Simulation summary

compound, space group, case, functional, remark, result, measured
CdMgSn2O6, R3, -, r2SCAN+D3(BJ), -, CBM effective mass 0.24 mₑ, -
Y3InN4, No. 65, -, r2SCANh, -, calculated bandgap energy 1.91 eV, -
Sc3InAlN5, No. 107, +3% isotropic strain within the (110) plane, PBEsol, -, energy relative to the unstrained structure 21.77 meV atom⁻¹; mean in-plane normal stress in the tension-positive convention 9.953 GPa, -
Cs2SnPbCl6, No. 123, -1% isotropic strain within the (001) plane, PBEsol, -, unit-cell parameter a 5.512 Å; unit-cell edge length c 11.16 Å; density 3.939 g cm⁻³; average nearest-neighbor distance 2.982 Å; shortest Cs–neighbor distance in the first coordination shell 3.893 Å; longest center-to-vertex distance in the Cs coordination polyhedron 3.951 Å, -
Mo9PtCoCu, P4mm, -, PBE, -, electronic DOS in a window of about ±0.4 eV centered on the Fermi energy 0.848 states/eV per atom; near-E_F spin polarization -3.58 %; max. atomic spin moment m_s 0.493 μB, -
Pt2Mo-type VNi2, No. 71, -0.75% isotropic strain within the (010) plane, PBEsol, -, V/N 10.9 Å³/atom, unstrained VNi2 (Immm): volume 11.57 Å³/atom (diffraction)
CrZn2Te3, No. 44, under an applied pressure of 6 GPa, PBE, -, longest center-to-vertex distance in the Te coordination polyhedron 2.621 Å; ΔV/V_0 -10.49 %, -
hcp metallic lithium, No. 194, uniaxial strain ∥ [11-20]: +1%, MEAM (force field), -, V/N 21.3 Å³/atom, "unstrained Li (P63/mmc): volume 21.34 Å³/atom (78 K, diffraction)"
ZnRhCrO4, No. 95, -, r2SCAN, -, total magnetic moment per atom 0.00 μ_B/atom, -
AlNbAs2Br2, -, "nanosheet, +0.8% equibiaxial in-plane strain", PBE, doubtful, E_vac − E_VBM 5.55 eV, -
Fe2Au3Ni3, No. 115, -, PBE, -, V/N 14.0 Å³/atom, -
Y2ScInN4, R-3m, -, MACE-MPA-0 (machine-learned potential), -, lowest q = 0 optical phonon frequency ν_opt (minus sign if imaginary) 79.26 cm^-1, -